Calculated properties

We ran r2SCANh on CdMoTeO6 (space group P-421m) (on the r2SCAN+rVV10 structure) and found that its theoretical energy band gap is 4.19 eV. Experimentally, it has a band gap of 3.59 eV (tetragonal).
When 1T-vanadium(IV) selenide is calculated with HSE, the theoretical energy band gap is 0.00 eV.
We ran LC-ωPBE on common salt (NaCl) (single point on the r2SCAN geometry) and found that its theoretical energy band gap is 12.00 eV. Experimentally, it has a band gap of 8.97 eV.
We ran GGA-PBEsol on rutile-type chromium(IV) oxide and found that its theoretical energy band gap is 0.00 eV.
When monoclinic Ba₂B₆O₉(OH)₄ (space group P2₁, monoclinic) (single point on the r2SCAN geometry) is calculated with PBE0, the theoretical energy band gap is 7.99 eV.
We ran r2SCAN0 on CdI2-type titanium(II) chloride and found that its theoretical energy band gap is 4.03 eV.
We ran r2SCAN0 on orthorhombic CsGdHgSe₃ (space group Cmcm, orthorhombic) and found that its theoretical energy band gap is 3.29 eV. When CsGdHgSe3 (Cmcm) is measured, the band gap is 2.53 eV (orthorhombic, single crystal, (001) face).
When monoclinic antimony telluride iodide (SbTeI) (space group C2/m, monoclinic) (at the r2SCAN+rVV10 geometry) is calculated with DD-RSH-CAM with spin-orbit coupling, the theoretical energy band gap is 1.11 eV. When SbTeI (phase not stated) is measured, the optical gap is 1.25 eV (along c, E parallel to c).
When orthorhombic caesium thiocyanate (CsSCN) (space group Pnma, orthorhombic) is calculated with r2SCANh, the theoretical energy band gap is 5.47 eV.
When rhombohedral caesium iodate (CsIO₃) (space group R3m, rhombohedral) (single point on the r2SCAN geometry) is calculated with QSGW with the vertex, the theoretical energy band gap is 6.03 eV. In experiments on it, the band gap is 4.2 eV (powder).
When demicheleite-(Cl) (bismuth thiochloride) (space group Pnma, orthorhombic) (at the r2SCAN+rVV10 geometry) is calculated with HISS, the theoretical energy band gap is 2.84 eV. Experiment gives it a band gap of 1.9 eV (powder).
When chalcopyrite AGS (single point on the r2SCAN geometry) is calculated with PBE0, the theoretical energy band gap is 2.91 eV. When AgGaS2 (I-42d) is measured, the band gap is 2.73 eV.
When tetragonal lanthanum oxytelluride (La₂O₂Te) (space group I4/mmm, tetragonal) is calculated with optB88-vdW, the theoretical energy band gap is 2.08 eV.
We ran HISS on CaWO4 (space group I41/a) (on the r2SCAN structure) and found that its theoretical energy band gap is 6.48 eV.
We ran r2SCAN+rVV10 on andradite (Ca₃Fe₂Si₃O₁₂) and found that its theoretical energy band gap is 1.97 eV.
When hexagonal trisodium antimonide (space group P6₃/mmc, hexagonal) (at the r2SCAN+rVV10 geometry) is calculated with mTASK, the theoretical energy band gap is 2.75 eV. As measured, it has a band gap of 1.1 eV (hexagonal, Na3As type, n-type).
When tetragonal rubidium dihydrogen orthophosphate (RbH₂PO₄) (space group I4̄2d, tetragonal) is calculated with BLYP, the theoretical energy band gap is 5.23 eV.
When fangite (Tl₃AsS₄) is calculated with HSE06, corrected for spin-orbit coupling, the theoretical energy band gap is 2.55 eV. When Tl3AsS4 (Pnma) is measured, the band gap is 1.8 eV.
When orthorhombic Ba₂SmInSe₅ (space group Cmc2₁, orthorhombic) (at the r2SCAN+rVV10 geometry) is calculated with r2SCANh (remark: 4f levels left out), the theoretical energy band gap is 2.06 eV.
When cubic Sc2O3 (space group Ia-3) (on the r2SCAN structure) is calculated with DD-RSH-CAM, the theoretical energy band gap is 7.23 eV. Measurements on Sc2O3 (Ia-3) find a band gap of 6.0 eV (approximate).
We ran B3LYP on orthorhombic dilithium metasilicate (Li₂SiO₃) (space group Cmc2₁, orthorhombic) and found that its theoretical energy band gap is 7.49 eV.
We ran optB86b-vdW on HfPtSn (space group F-43m) and found that its theoretical energy band gap is 0.90 eV.
We ran PBE0 on monoclinic sodium octaborate (Na₂B₈O₁₃) (space group P2₁/c, monoclinic) and found that its theoretical energy band gap is 7.97 eV.
When Tl2CeP2S7 (space group P21/c) (on the r2SCAN+rVV10 structure) is calculated with PBEsol with Hubbard-I f levels (remark: probably, if the other bands' is wider than in PBEsol), the theoretical energy band gap is 3.30 eV.
When chernovite-(Y) (yttrium orthoarsenate) (single point on the r2SCAN geometry) is calculated with HISS, the theoretical energy band gap is 7.22 eV.
We ran r2SCAN0 on orthorhombic Cs₂ZnGe₃Te₈ (space group P2₁2₁2₁, orthorhombic) (at the r2SCAN+rVV10 geometry) and found that its theoretical energy band gap is 1.92 eV. Measurements on it find a band gap of 1.07 eV (orthorhombic).
When cubic disodium telluride (Na₂Te) (space group Fm3̄m, cubic) (at the r2SCAN+rVV10 geometry) is calculated with B3LYP, the theoretical energy band gap is 3.37 eV.
When defect chalcopyrite zinc gallium sulfide (single point on the r2SCAN geometry) is calculated with B3LYP, the theoretical energy band gap is 3.80 eV.
We ran r2SCAN with spin-orbit coupling on monoclinic Tl₂BiP₂S₇ (space group C2/c, monoclinic) (at the r2SCAN+rVV10 geometry) and found that its theoretical energy band gap is 1.78 eV.
When SrB4O7 (space group Pmn21) is calculated with B3LYP, the theoretical energy band gap is 9.37 eV. As measured, it has an optical gap of 10.33 eV (orthorhombic Pmn21, optical absorption edge).
When HgF2 (space group Fm-3m) is calculated with r2SCANh, the theoretical energy band gap is 2.49 eV.
We ran revPBE+D3 on MnGeO3 (space group Pbca) (remark: D3 may have made this false) and found that its theoretical energy band gap is 0.41 eV.